As measured, undoped GeO2 (rutile, P42/mnm) has a band gap of 4.68 eV (10 K, optical absorption). When a neutral H interstitial defect in α-cristobalite germania (24-atom simulation cell) is calculated with GGA-PBE, the computed largest energy gap near the Fermi level is 2.790 eV and the computed energy of the lowest unoccupied state relative to the highest occupied state is 0.000 eV.
We ran RPBE on a sheet of Hf4S4TeSe3 (remark: doubtful: it includes the strain energy of another functional's geometry) and found that its ΔE_mix vs. isostructural 2D HfSSe and 2D HfSTe is 0.142 meV per atom.
When the (100) surface of LuNi2B2C in I4/mmm (3.5 Å film) is calculated with GGA-PBE, the E_surf is 2.12 J/m2.
When the (001) surface of diamond-cubic germanium (7.1 Å thick hydrogen-passivated film) is calculated with optB88-vdW, the conduction band minimum below the vacuum level is 3.63 eV.
In experiments on TaGe2 (CrSi2 type, P6222), the density is 11.28 g/cm³ (pycnometric). When tantalum digermanide in Fddd is calculated with GGA-PBEsol, the unit cell dimension a is 4.970 Å, the b lattice parameter is 8.680 Å, the lattice parameter c is 8.868 Å, the mass per unit volume is 11.33 g/cm^3, the average nearest-neighbor distance ⟨d_NN⟩ is 2.626 Å and the shortest nearest-neighbor distance is 2.609 Å.
When Co3NiCu2 in C2/m is calculated with GGA-PBEsol, the electronic DOS in a window of about ±0.2 eV centered on the Fermi energy is 1.357 states/eV per atom, the spin polarisation in the vicinity of the Fermi level is -75.41 % and the largest atomic spin magnetic moment is 1.654 μ_B.
We ran GGA-PBEsol on the (11-20) surface of HgZn4Se3Te2 in R3m (4.2 Å thick film) and found that its computed bandgap is 2.12 eV.
We ran GGA-PBE on the (11-20) surface of GeSi2C2Sn in P3m1 (7.1 Å thick film) and found that its computed minimum direct energy gap is 0.148 eV.